Calculated properties

compound, symmetry, system, measured, functional, remark, result
trigonal Sr3Ga3TaSi2O14 (STGS), "P321, no. 150", -, -, RPBE, "of the electrons alone, at long wavelengths", real part of the refractive index 1.84; Δn 0.0665
stolzite (lead tungstate), -, on the r2SCAN structure, band gap = 3.9 eV (scheelite), G0W0@r2SCAN, -, calculated VBM–CBM gap 5.15 eV
rhombohedral Bi2MnTe4 (manganese bismuth telluride), "R-3m, no. 166", -, -, PBE0, -, bulk modulus B 17 GPa
orthorhombic Mg2GeSe4, "Pnma, no. 62", on the r2SCAN structure, "band gap = 2.02 eV (orthorhombic, single crystal)", "G0W0@r2SCAN, plus r2SCAN's shift by spin-orbit coupling", -, calculated direct band gap 3.07 eV
tetragonal Ga4Pb4GeS12, "P-42_1c, no. 114", -, -, GGA-PBE, -, formation energy -0.59 eV per atom
rhombohedral Ni3TeO6 (nickel orthotellurate), "R3, no. 146", on the r2SCAN+U structure, "band gap = 2.6 eV (single crystal, optical transmittance)", G0W0@HSE06, -, calculated VBM–CBM gap 4.01 eV
ZrGeO4, I41/a, -, -, r2SCAN0, -, calculated direct band gap 7.27 eV
Heusler GaVMn2, -, -, volume = 14.15 Å³/atom (diffraction), revPBE, -, mean atomic volume 12.5 Å³/atom
orthorhombic MoBr3 (molybdenum tribromide), "Pmmn, no. 59", -, -, r2SCAN+D3, in its own antiferromagnetic order, magnetic moment 0.00 μ_B/atom
SmAlO3, Pnma, -, "shear modulus = 123 GPa (perovskite, isotropic aggregate)", r2SCANh, -, shear modulus of a randomly oriented polycrystal 128 GPa; Young's modulus of a randomly oriented polycrystal 317 GPa; isotropic Poisson's ratio 0.241; elastic constant C11 322 GPa; elastic constant C12 110 GPa; elastic constant C13 117 GPa
rock-salt RbI, Fm-3m, on the r2SCAN+rVV10 structure, "band gap = 6.0 eV (rocksalt, 80 K, direct, Γ15(3/2)-Γ1 interband threshold, optical absorption)", "G0W0 and the Bethe-Salpeter equation, for the lowest exciton, which may be dark or indirect", -, calculated optical band gap 5.81 eV
Rb2CuCl4, Cmce, -, "a = 15.54 Å (295 K, neutron powder diffraction, on the paper's own axes)", rev-vdW-DF2, -, unit-cell edge length a 15.689 Å; lattice parameter b 7.042 Å; unit cell dimension c 7.043 Å
alpha-IrV, "Cmmm, no. 65", -, "a = 5.791, b = 6.756, c = 2.796 Å (diffraction, on the paper's own axes)", OFR2, -, unit-cell edge length a 5.742 Å; lattice parameter b 6.698 Å; unit cell dimension c 2.795 Å
rhombohedral bismuth triiodide, "R-3, no. 148", -, band gap = 1.67 eV, LDA, -, calculated VBM–CBM gap 2.22 eV
triclinic V4O7 (tetravanadium heptoxide), "P-1, no. 2", -, -, PBE+U, -, spin moment at the V site 1.46 μ_B
tetragonal barium titanate, -, on the r2SCAN structure, "band gap = 3.3 eV (perovskite, approximate)", LC-ωPBE, -, calculated VBM–CBM gap 8.60 eV